Simulation summary

Task: estimate the r²SCAN result for Na1 O1 Rb1 [P4/nmm].
Answer: ε_inf 3.11, lowest optical phonon frequency 83 cm^-1, highest phonon frequency at Γ with the non-analytical term correction 402 cm^-1 and in-phase vibration frequency of Na and its periodic replicas 223 cm^-1

Task: estimate the r2SCAN+rVV10 result for Al1 Cl1 O1 [Pmmn].
Answer: formation energy per atom -2.69 eV per atom
Measurements on Al1 Cl1 O1 (Pmmn) find a formation enthalpy of -794.8 kJ/mol (powder, 298 K, solution calorimetry).

Task: estimate the r²SCAN result for B2 Co2 Re1 V1 [Pmn21].
Answer: formation energy per atom -0.44 eV per atom

Q: What does rev-vdW-DF2 give for Br2 Cl1 I1 [Pmma]?
A: The magnetic moment per atom is 0.00 Bohr magnetons per atom.

Task: estimate the linear response in PBEsol result for Sb1 Te1 Th1 [P4/nmm].
Answer: electron-phonon coupling strength 0.28

Task: estimate the r²SCAN result for PbSe2 [I4/mcm].
Answer: V/N 27.3 Å³ per atom

Task: estimate the r2SCAN+rVV10 result for Li1 Pt1 Sb1 [F-43m].
Answer: energy width of the hyperbolic regime 0.00 eV, CIELAB chroma 29, CIE L* 90, a* -2, CIELAB b* 29 and plasma energy (minimum over polarisation directions) 7.25 eV

Q: What does r2SCAN+rVV10 give for RuPb2H6 [Fm-3m]?
A: The calculated minimum direct energy gap is 1.61 eV.

Task: estimate the r2SCAN+rVV10 result for Ba1 Br3 I3 La1 Na1 [P-6].
Answer: calculated minimum direct energy gap 3.13 eV

Q: What does r²SCAN give for K3Y(BO3)2 [Pnnm]?
A: The magnetic moment per atom is 0.00 Bohr magnetons per atom.

Q: What does r2SCAN+rVV10 give for Pb5SiO4(PO4)2 [P21/m]?
A: The magnetic moment per atom is 0.00 Bohr magnetons per atom.

Q: What does r²SCAN give for Au1 I4 O12 Rb1 [P1]?
A: The crystallographic density Dx is 5.28 g/cm³, the formation energy ΔEcp relative to the most competing phases is -6 meV/atom and the energy of cohesion is 2.86 eV per atom.